First-principles data

According to PBE, tetragonal B2GaInN4 (#82) has a hole eff. mass (directional harmonic avg.) of 1.114 m_0. At the LDA level, rock-salt CsF (Fm-3m) shows a hole eff. mass (directional harmonic avg.) of 1.571 m_0. At the PBEsol level, delafossite CuO2Sc (#166) ((10-10) in-plane biaxial strain of +3%) (remark: doubtful) shows a hole eff. mass (directional harmonic avg.) of 0.933 m_0. Measurements on GaP (F-43m) find a hole mass of 0.5 m_e (zincblende, 300 K). According to vdW-DF2, zinc-blende GaP (F-43m) has a hole eff. mass (directional harmonic avg.) of 0.208 m_0. According to PBEsol, antifluorite dilithium selenide has a hole eff. mass (directional harmonic avg.) of 0.558 m_0, a G_H of 27.11 GPa, a polycrystalline Young's modulus (Hill) of 64.86 GPa, an elastic stiffness c11 of 68.92 GPa and an elastic stiffness c12 of 18.92 GPa. In experiments on KCl (Fm-3m), the shear modulus is 9.46 GPa (rock salt, 298 K, Hill average from single-crystal elastic constants, ultrasonic pulse), the Young's modulus is 24.1 GPa, the C11 is 40.5 GPa (B1, single crystal, 298 K, adiabatic) and the C12 is 6.6 GPa (single crystal, 300 K). According to PBEsol, muriate of potash has a hole eff. mass (directional harmonic avg.) of 1.585 m_0, a G_H of 9.98 GPa, a polycrystalline Young's modulus (Hill) of 25.40 GPa, an elastic stiffness c11 of 43.60 GPa and an elastic stiffness c12 of 6.12 GPa. At the GLLB-SC level, cubic boron nitride (#216) ((001) in-plane biaxial strain of -2%) shows a hole eff. mass (directional harmonic avg.) of 0.547 m_0. According to PBE, rhombohedral potassium metaniobate (remark: doubtful) has a hole eff. mass (directional harmonic avg.) of 1.685 m_0. Measurements on unstrained CdTe (zincblende, F-43m) find a hole mass of 0.66 m_e (77 K). At the PBE level, cadmium(II) telluride ((001) in-plane biaxial strain of +2.4%) shows a hole eff. mass (directional harmonic avg.) of 0.113 m_0, a ΔE vs. the undeformed cell of 4.700 meV per atom and an avg. in-plane stress (+ = tension) of 0.850 GPa. According to r²SCAN, tetragonal Al2N3Sc (#119) (remark: doubtful) has a hole eff. mass (directional harmonic avg.) of 1.760 m_0. According to r2SCAN+D3(BJ), aluminium nitride has a hole eff. mass (directional harmonic avg.) of 0.710 m_0. At the LDA level, cubic zinc thioindate shows a hole eff. mass (directional harmonic avg.) of 0.921 m_0. At the r2SCAN+D4 level, zinc-blende BP (F-43m) shows a hole eff. mass (directional harmonic avg.) of 0.267 m_0. According to LDA, tetragonal AgFSrTe (#129) (fixed BaAgTeF cell) has a hole eff. mass (directional harmonic avg.) of 0.396 m_0. In the lab, C (diamond, Fd-3m) shows a hole mass of 1.1 m_e (single crystal, 1e+16 carriers per cm³, 300 K, type IIb, p-type, optical). According to PBEsol, cubic diamond (carbon) ((001) in-plane biaxial strain of -1.6%) has a hole eff. mass (directional harmonic avg.) of 0.332 m_0, a ΔE vs. the undeformed cell of 12.82 meV per atom and an avg. in-plane stress (+ = tension) of -20.02 GPa. According to LDA, ZnSiN2 (R3m) (+0.75% biaxial strain in the (0001) plane) has a hole eff. mass (directional harmonic avg.) of 0.591 m_0.